DFT results

r²SCAN predicts that Ba2CaB2Se6 [C2/m] has an average electron effective mass of 0.89 m0.
PBEsol+SOC gives cubic Y<sub>3</sub>AlN [Pm-3m] a mean density of states in a window of roughly ±0.2 eV centred on E<sub>F</sub> of 0.380 states/eV per atom.
SCAN predicts that tetragonal NbWAu<sub>8</sub> [P4/m] has a volume per atom of 17 Å³/atom.
PBEsol predicts that Mn2Al2Si [P-3m1] has a bulk modulus of 139 GPa.
M11 predicts that SiSe2 [P21/c] has a computed VBM–CBM gap of 7.5 eV. Experiment gives SiSe2 (phase not stated) a band gap of 2.4 eV.
HSE06 predicts that tetragonal HfNi<sub>4</sub>S<sub>4</sub> [I-42m] (+1% biaxial strain in the (110) plane) has a computed VBM–CBM gap of 0.0 eV.
MACE-MPA-0 (machine-learned potential) gives rhombohedral Ca<sub>2</sub>Ir<sub>3</sub>Sn [R-3m] (remark: without LO-TO splitting) a maximum zone-center phonon frequency (no LO-TO splitting) of 217 cm⁻¹.
MACE-MPA-0 (machine-learned potential) gives Ba5As2OSe [P4/mmm] a bulk modulus of 37 GPa.
LDA gives a nanosheet of PbFBr (on the lattice of PbFI) an ionization energy of 7.1 eV.
r2SCAN+rVV10+SOC gives monoclinic C<sub>4</sub>H<sub>10</sub>F<sub>4</sub>GeS<sub>2</sub> [P2<sub>1</sub>/c] (remark: doubtful) an average electron effective mass of 3.28 m0.
r2SCAN+SOC gives tetragonal Cs<sub>2</sub>MgBr<sub>2</sub>Cl<sub>2</sub> [I4/mmm] an average electron effective mass of 0.40 m0.
WC gives ZrTa6C7 [C2/m] (+1% biaxial strain in the (001) plane) a mean density of states in a window of roughly ±0.4 eV centred on E<sub>F</sub> of 0.302 states/eV per atom.
HSE06+D3 predicts that C6H12N3OP [R3m] (at 2 GPa) has a lattice parameter along the a axis of 8.926 Å, a cell parameter along the c axis of 7.156 Å, a mass per unit volume of 1.747 g/cm3, a mean NN distance of 1.172 Å, a minimum distance from C to its nearest neighbors of 1.089 Å and a d<sub>max</sub> from C to its first coordination shell of 1.092 Å. Experiment gives C6H12N3OP (R3m) at ambient pressure a = 9.28, c = 7.301 Å (diffraction).
MACE-MPA-0 (machine-learned potential) gives orthorhombic IrCr<sub>2</sub>BiO<sub>8</sub> [Cmmm] a Hill shear modulus of 88.00 GPa, a polycrystalline Young's modulus (Hill) of 227.8 GPa, a ν<sub>VRH</sub> of 0.294, an aggregate compressional wave velocity V<sub>P</sub> of 6.327 km s⁻¹, a transverse acoustic velocity v<sub>T</sub> in polycrystalline form of 3.416 km s⁻¹ and a Debye temperature from elastic constants of 501.2 K.
r2SCAN+D3(BJ) gives triclinic PdO<sub>2</sub>F<sub>5</sub> [P1] (+2.4% uniaxial strain along [001], other dimensions held) a mean NN distance of 1.731 Å, a minimum distance from F to its nearest neighbors of 1.901 Å and a d<sub>max</sub> from F to its first coordination shell of 2.126 Å.
MACE-MPA-0 (machine-learned potential) predicts that tetragonal V<sub>2</sub>RhAuNi<sub>8</sub> [P-4m2] has a Hill shear modulus of 94.96 GPa, a polycrystalline Young's modulus (Hill) of 249.2 GPa, an elastic modulus C<sub>11</sub> of 364.6 GPa, an elastic modulus C<sub>12</sub> of 146.9 GPa, an elastic modulus C<sub>13</sub> of 164.1 GPa and an elastic modulus C<sub>33</sub> of 311.8 GPa.
r²SCAN predicts that PbMg2Cl6 [P-31m] (+3.38% shear strain between [1-100] and [11-20]) has a median photon energy hν for optical transitions of 9.754 eV, a strain-induced change in total energy of 1.567 meV per atom and a shearing stress (τ) of 0.595 GPa.
r²SCAN predicts that rhombohedral Sr<sub>2</sub>AsF [R-3m] has a volume per atom of 26 Å³/atom.
HSE06 predicts that trigonal GePb<sub>11</sub> [P31m] has a mean density of states in a window of roughly ±0.4 eV centred on E<sub>F</sub> of 0.272 states/eV per atom.
r²SCAN predicts that Fe3Ni2 [P-3m1] (on the lattice of Al3Ni2) has a net magnetic moment μ of 2.1 μB/atom. In experiments on unstrained Fe0.6Ni0.4 (alloy, Fm-3m), the saturation moment per atom is 1.78 μB (magnetisation).
PBEsol gives tetragonal WPt<sub>4</sub> [I4/m] (+1.2% biaxial strain in the (110) plane) a mean density of states in a window of roughly ±0.2 eV centred on E<sub>F</sub> of 0.866 states/eV per atom, a strain-induced change in total energy of 5.735 meV per atom and an average in-plane stress (tensile positive) of 5.004 GPa.
rSCAN gives trigonal Sn<sub>6</sub>SiC [P3m1] a mean density of states in a window of roughly ±0.2 eV centred on E<sub>F</sub> of 0.237 states/eV per atom.
rSCAN gives tetragonal Pb<sub>2</sub>SnZnTe<sub>4</sub> [P4/mmm] a volume per atom of 32 Å³/atom.
MACE-MPA-0 (machine-learned potential) gives monoclinic ordered CdSn<sub>0.5</sub>Ge<sub>0.5</sub>P<sub>1.5</sub>As<sub>0.5</sub> [Pc] a bulk modulus of 55 GPa.
HSE06 gives orthorhombic copper barium tin sulfide [I222] (at 1 GPa) a lattice parameter along the a axis of 6.357 Å, a b-axis length of 7.339 Å, a cell parameter along the c axis of 8.099 Å, a mass per unit volume of 4.495 g/cm3, a mean NN distance of 2.353 Å and a minimum distance from Ba to its nearest neighbors of 3.257 Å. As measured, BaCu2SnS4 (trigonal, P31) at ambient pressure has a density of 4.574 g/cm³ (single crystal, calculated from X-ray cell).
LAK predicts that orthorhombic RhPtCuAl<sub>3</sub> [Pmm2] (remark: doubtful: it includes the strain energy of another functional's geometry) has an enthalpy of formation of -0.3 eV per atom.
PBEsol gives cubic UV<sub>2</sub> [Fd-3m] (+3% uniaxial strain along [001]) (remark: without LO-TO splitting) a maximum zone-center phonon frequency (no LO-TO splitting) of 340 cm⁻¹.
r²SCAN gives TaNbMo12 [R-3] (+1.5% biaxial strain in the (0001) plane) a mean density of states in a window of roughly ±0.4 eV centred on E<sub>F</sub> of 0.522 states/eV per atom, a strain-induced change in total energy of 8.646 meV per atom and an average in-plane stress (tensile positive) of 5.647 GPa.
MACE-MPA-0 (machine-learned potential) gives tetragonal Ta<sub>4</sub>RhNi [I422] a bulk modulus of 247 GPa.
PET-OMAD-S (machine-learned potential) gives VMo5N3 [P3m1] a bulk modulus of 305 GPa.
PET-OMat-S (machine-learned potential) predicts that orthorhombic Y<sub>8</sub>C<sub>2</sub>BiPb<sub>3</sub> [Amm2] has a Hill shear modulus of 35.11 GPa, a polycrystalline Young's modulus (Hill) of 88.95 GPa, a ν<sub>VRH</sub> of 0.267, an aggregate compressional wave velocity V<sub>P</sub> of 3.985 km s⁻¹, a transverse acoustic velocity v<sub>T</sub> in polycrystalline form of 2.248 km s⁻¹ and a Debye temperature from elastic constants of 249.0 K.
r2SCAN+D3(BJ) predicts that orthorhombic TaNb<sub>2</sub>MoS<sub>8</sub> [Pmm2] (+1% uniaxial strain along [100]) has a d<sub>max</sub> from S to its first coordination shell of 2.475 Å and an average lateral strain of -0.185 %.